Calculated properties

GLLB-SC run on monoclinic palladium diarsenide (space group C2/c) finished: direction-averaged hole mass mh (harmonic mean) = 0.122 m_0
SevenNet-l3i5 (machine-learned potential) run on orthorhombic MnCoPdNi (space group Pmmm) finished: volume = 13 A^3/atom
DFT-PBE run on CdSc2Se4, nanosheet, two monolayers in the same orientation, selenium above scandium finished: calculated minimum direct energy gap = 1.421 eV
DFT-PBE run on monoclinic Cd3ZnS2Se2 (space group Pm) finished: ΔEf = -0.6 eV/atom
DFT-PBEsol run on CuAu-type silver indium sulfide finished: volume = 24 A^3/atom; vs lab value: AgInS2 (R-3m): volume = 19.76 Å³/atom (diffraction)
DFT-PBE run on monoclinic magnesium metasilicate (space group C2/m) finished: unit-cell parameter a = 10.80 Å, length of lattice vector b = 2.828 Å, length of lattice vector c = 6.389 Å, ρ_calc = 3.540 g/cm^3, mean distance to the closest neighbouring atom = 1.787 Å, β angle of the conventional unit cell = 105.1 deg; vs lab value: MgSiO3 (orthoenstatite, Pbca): density = 3.209 g/cm³
PET-OMAD-S (machine-learned potential) run on Li4Ag2BiSb (space group P-4m2), 1 + 1 superlattice finished: volume = 18 A^3/atom
MS2 run on rhombohedral Mg2STe (space group R3m) (remark: doubtful) finished: direction-averaged hole mass mh (harmonic mean) = 0.481 m_0
GFN1-xTB (tight binding) run on orthorhombic Al4P3As (space group Amm2) finished: G_VRH = 35.75 GPa, Young's modulus (Voigt–Reuss–Hill average) = 91.61 GPa, ω_max(Γ) of the simulation cell = 384.5 cm^-1, Hill-averaged Poisson ratio = 0.281, HV (empirical estimate) = 5.399 GPa, longitudinal wave velocity of the polycrystalline aggregate = 6.629 km s⁻¹
DFT (LDA) run on GaSe, sheet finished: electron affinity = 3.9 eV
DFT-r2SCAN run on monoclinic Zn6SSe5 (space group Cm) finished: direction-averaged hole mass mh (harmonic mean) = 0.299 m_0
DFT-PBEsol run on trigonal ScInN2 (space group P3m1), SL with (m, n) = (3, 3) finished: ΔEf = -0.9 eV/atom
DFT-PBE run on monoclinic Co2Ir2NiCu3 (space group P2), SL with (m, n) = (1, 1) finished: density of electronic states g(E) within roughly 0.4 eV on either side of the Fermi level = 1.114 states/eV per atom, spin polarisation near the Fermi level = -43.00 %, max. atomic spin moment ms = 1.773 μB
DFT-r2SCAN run on tetragonal Mn2Co2SbAs (space group P-4m2), SL with (m, n) = (1, 1) (remark: doubtful) finished: density of electronic states g(E) within roughly 0.4 eV on either side of the Fermi level = 0.513 states/eV per atom, spin polarisation near the Fermi level = 67.35 %, max. atomic spin moment ms = 3.804 μB
HSE06@PBE run on Bi2Te2S, nanosheet finished: electron affinity = 4.3 eV
r²SCAN+rVV10 run on trigonal WMoS2Te2 (space group P3m1) finished: volume = 21 A^3/atom